Simulation summary

Calculations on La2MoN2O2 (P-6m2) with DFT-LDA yield a magnetic moment per atom of 0.10 μB per atom.
Calculations on MnPd (R3̄m, No. 166) with GGA-PBE (remark: not the ground state) yield a magnetic moment per atom of 2.11 μB per atom.
With LDA+U, we obtain for gaspéite (NiCO₃) (+2% uniaxial strain along [11-20]) a magnetic moment per atom of 0.00 μB per atom.
Calculations on VSe₂ (P3̄m1, No. 164) (+2.25% shear strain between [11-20] and [1-100]) with PBE+D3(BJ) yield a magnetic moment per atom of 0.00 μB per atom.
Calculations on KCr₃O₈ (C2/m, No. 12) (spins alternating (010) planes) with LDA+U yield a magnetic moment per atom of 0.00 μB per atom.
Calculations on L12 Ni₃Fe (Pm3̄m, No. 221) (+1% uniaxial strain along [001], other dimensions held) with GGA-PBE yield a magnetic moment per atom of 1.18 μB per atom. Experiment gives unstrained Ni3Fe (Cu3Au type, Pm-3m) a saturation moment per atom of 1.2 μB (0 K, ordered state).
Calculations on SrRuO3 (I4/mcm) (-0.75% uniaxial strain along [100]) with GGA-PBEsol yield a magnetic moment per atom of 0.32 μB per atom. Experiment gives unstrained SrRuO3 (orthorhombic perovskite, Pnma) a saturation moment per atom of 0.32 μB (single crystal, magnetization).
With GGA-PBE, we obtain for La2NiAlO6 (R-3) a magnetic moment per atom of 0.10 μB per atom.
Calculations on V₅NiO₉F₃ (Cm, No. 8) with r²SCAN yield a magnetic moment per atom of 0.44 μB per atom.
With rev-vdW-DF2, we obtain for CrPtTe₄ (P2/m, No. 10) a magnetic moment per atom of 0.45 μB per atom.
Calculations on Fe5Co2Pd2Ni (Amm2) with SCAN yield a magnetic moment per atom of 2.00 μB per atom.
Calculations on rhombohedral NdOF with DFT-LDA yield a magnetic moment per atom of 1.00 μB per atom.
Calculations on rock-salt EuS (Fm3̄m, No. 225) (+0.8% uniaxial strain along [111]) with GGA-PBE yield a magnetic moment per atom of 3.48 μB per atom. In the lab, unstrained EuS (NaCl type, Fm-3m) shows a saturation moment per atom of 3.44 μB (0 K).
Calculations on Rb₂NiAs₂ (Cmcm, No. 63) with GGA-PBE yield a magnetic moment per atom of 0.00 μB per atom.
Calculations on LiYCo₂F₈ (I422, No. 97) with r²SCAN yield a magnetic moment per atom of 0.00 μB per atom.
With HSE, we obtain for TaVS₈ (P422, No. 89) (on the lattice of TaNbS8) (remark: doubtful) a magnetic moment per atom of 0.18 μB per atom.
Calculations on Cs₂TlNiF₆ (Fm3̄m, No. 225) (at 15 GPa) with r²SCAN yield a magnetic moment per atom of 0.11 μB per atom.
With GGA-PBE, we obtain for MnRhIn2 (Fm-3m) (at 3 GPa) a magnetic moment per atom of 0.95 μB per atom.
Calculations on Mn2PBr (P-6m2) (on the lattice of Cu2PBr) with rev-vdW-DF2 yield a magnetic moment per atom of 1.48 μB per atom.
With GGA-PBE, we obtain for Ti2MoFe (P2/m) (+2% uniaxial strain along [001]) a magnetic moment per atom of 0.12 μB per atom.
Calculations on Pb₂TiVO₆ (P4/mmm, No. 123) with TPSS yield a magnetic moment per atom of 0.10 μB per atom.
With GGA-PBEsol, we obtain for Ru₂CoSn (Pm3̄m, No. 221) a magnetic moment per atom of 0.70 μB per atom.
Calculations on SrSbFeMnO₆ (R3, No. 146) with TPSS yield a magnetic moment per atom of 0.40 μB per atom.
Calculations on MnFePd (Fmm2, No. 42) with GGA-PBE yield a magnetic moment per atom of 0.00 μB per atom.